[DFT (LDA)] Mn2Ga2Se5, freestanding sheet, parallel-stacked bilayer with Se directly above non-interfacial Se: work function φ = 4.1 eV
[DFT-PBEsol] L10 CoPt: density = 16.34 g/cm^3, avg. NN distance r_NN = 2.623 angstrom, lattice parameter along the a axis = 2.654 angstrom, lattice constant c = 3.665 angstrom, average distance from Co to its 12 nearest neighbors = 2.634 angstrom; vs experimental value: a = 2.691, c = 3.684 Å (diffraction); CoPt (phase not stated): density = 15.7 g/cm³ (X-ray density)
[WC] Ag3Au3Sn2 in #25, superlattice with 1/1 periodicity: atomic volume = 19 Å³ per atom
[PET-OMAD-S (machine-learned potential)] B8 BaO: atomic volume = 20 Å³ per atom
[PET-OMAD-S (machine-learned potential)] Ba2CaMgPb2 in #26, superlattice with 1/1 periodicity: E_f = -0.6 eV per atom
[DFT (r2SCAN)] wolframite-type ScNbO4 in #13: effective mass of electrons = 1.72 m_e
[DFT (r2SCAN)] HfNb2 in Cmcm: E_f = 0.1 eV per atom
[r2SCAN+D3(BJ)] Hf2Sn2S7Te in Cm: atomic volume = 24 Å³ per atom
[hybrid DFT (HSE06)] Cu2AuGaSe2S2 in Fmm2, 1 + 1 superlattice (remark: doubtful: it includes the strain energy of another functional's geometry): E_f = -0.3 eV per atom
[DFT-PBEsol] Hf2Pd2Ni2ZnGa in #115, superlattice with 2/2 periodicity: calculated band gap = 0.0 eV
[mBEEF] Zr4C3S in #65 (remark: doubtful: it includes the strain energy of another functional's geometry): E_f = -1.1 eV per atom
[vdW-DF2] MnCo2Sn in P4/mmm: atomic volume = 15 Å³ per atom; vs experimental value: MnCo2Sn (Fm-3m): volume = 13.57 Å³/atom (diffraction)
[PBEsol+DMFT] Nb2Pd in #140: long-time d-shell moment in the paramagnet (maximum over sites) = 0.170 μ_B, highest instantaneous on-site magnetic moment of the d electrons = 1.775 μ_B, quasiparticle mass enhancement factor m*/m_b = 1.143
[SevenNet-0+D3(BJ) (machine-learned potential)] WMoAsPBr2 in #156, superlattice with 2/2 periodicity (remark: doubtful: it relaxed to a cell whose proportions differ from the given one's by over 8%): E_f = -0.4 eV per atom
[DFT (r2SCAN)] Rh2BiSbS2 in #4, superlattice with 2/2 periodicity: E_f = -0.6 eV per atom
[WC] Co2LiGe in Fm-3m: calculated band gap = 0.0 eV